First-principles data

[HSE06] MgVO3 in Cmcm: E_form = -2.83 eV per atom
[rev-vdW-DF2] F2 Ni1 S1 Se5 in P1, no. 1: volume per atom = 21.0 Å³ per atom
[PBEsol] Mg2 N3 P1 in Cmc2_1, no. 36, +2.4% biaxial strain in the (100) plane (remark: doubtful: two programs disagree under PBEsol): strain energy = 10.68 meV per atom
[GW (G0W0@r2SCAN)] C5H5Br2N in Pca21, at 6 GPa: calculated band gap E_g = 4.20 eV
[r2SCAN] FePbGe in P42/mcm: volume per atom = 19.0 Å³ per atom
[r2SCAN] Ag1 Au3 Ba2 Mg2 Zn2 in C2, no. 5: mass per unit volume = 8.001 g/cc, average nearest-neighbor distance ⟨d_NN⟩ = 2.822 angstrom, lattice constant a = 6.222 angstrom, b lattice parameter = 12.38 angstrom, c lattice constant = 6.220 angstrom, conventional unit-cell parameter β = 93.35 deg
[MACE-MPA-0 (machine-learned potential)] Cs2KCrF6 in Fm-3m: longitudinal sound velocity v_l (polycrystalline) = 3.297 km/s, v_t (polycrystal) = 1.796 km/s, Debye temperature derived from elastic moduli = 220.1 K
[v2-sregTM] Hf2NbSb in Ama2, on the lattice of Ti2NbSb: N(E) within ~0.2 eV of E_F = 1.057 states/eV per atom
[rev-vdW-DF2] Se3 Zr1 in P2_1/m, no. 11, +1% biaxial strain in the (001) plane: absorption edge at α = 10 μm⁻¹ = 1.331 eV, reflectivity R(λ = 589 nm) = 35.87 %, 589 nm refractive index = 3.672, absorption index k at 589 nm = 1.037, 193 nm refractive index = 1.145, absorption index k at 193 nm = 2.048
[PBEsol] Co2 Ge1 Ni2 Si1 in P4mm, no. 99 (remark: without LO-TO splitting): highest-frequency Γ mode without LO–TO splitting = 442 cm⁻¹
[PBEsol] Co1 Si1 Zr1 in Pnma, no. 62, +3% biaxial strain in the (100) plane: N(E) within ~0.4 eV of E_F = 0.758 states/eV per atom, strain energy = 27.72 meV per atom, mean in-plane stress (negative in compression) = 9.776 GPa
[HSE12s] C4 Nb2 W1 Zr1 in R3m, no. 160: N(E) within ~0.2 eV of E_F = 0.257 states/eV per atom
[r2SCAN+rVV10] As10 Fe4 O22 Pb1 in P-1, no. 2 (remark: not the ground state; without LO-TO splitting): highest-frequency Γ mode without LO–TO splitting = 805 cm⁻¹
[PBEsol] Al3 As3 In1 Sb1 in P3m1, no. 156: volume per atom = 25.7 Å³ per atom
[Stillinger-Weber (force field)] wurtzite ZnTe, -3% biaxial strain in the (11-20) plane: strain energy = 13.84 meV per atom, mean in-plane stress (negative in compression) = -2.740 GPa
[MACE-MPA-0 (machine-learned potential)] Ga3 Ir5 in Cmmm, no. 65 (remark: without LO-TO splitting): highest-frequency Γ mode without LO–TO splitting = 227 cm⁻¹
[r2SCAN] F6 Ge1 Sr1 in R-3, no. 148: E_form = -3.30 eV per atom
[LDA] F2 H1 K1 in R-3m, no. 166: bulk modulus K = 34 GPa [expt.: F2 H1 K1 (I4/mcm): bulk modulus = 25.1 GPa (powder)]
[PET-OMat-S (machine-learned potential)] Mg3Zn2Se2Te3 in Imm2: modulus of rigidity (Hill average) = 16.34 GPa, VRH Young's modulus = 43.25 GPa, ν_H = 0.323, longitudinal sound velocity v_l (polycrystalline) = 3.877 km/s, v_t (polycrystal) = 1.981 km/s, Debye temperature derived from elastic moduli = 213.4 K
[SevenNet-0 (machine-learned potential)] Na1 S2 V1 in R3m, no. 160, +1% uniaxial strain along [11-20] (remark: not the ground state): volume per atom = 18.4 Å³ per atom [expt.: unstrained Na1 S2 V1 (R3m): volume = 16.98 Å³/atom (diffraction)]
[SevenNet-l3i5 (machine-learned potential)] Hf1 Nb1 Zn6 in P4/mmm, no. 123: volume per atom = 15.9 Å³ per atom
[HSE06] ordered AlAs0.8Sb0.2 in Imm2, no. 44, +1.2% biaxial strain in the (001) plane: calculated band gap E_g = 1.57 eV
[HSE06] Se1 Sn1 in P2_1/m, no. 11, -1% uniaxial strain along [100]: electron effective mass = 0.22 m_e
[MACE-MPA-0+D3(BJ) (machine-learned potential)] Ba4 Bi2 S1 in I4/mmm, no. 139: bulk modulus K = 27 GPa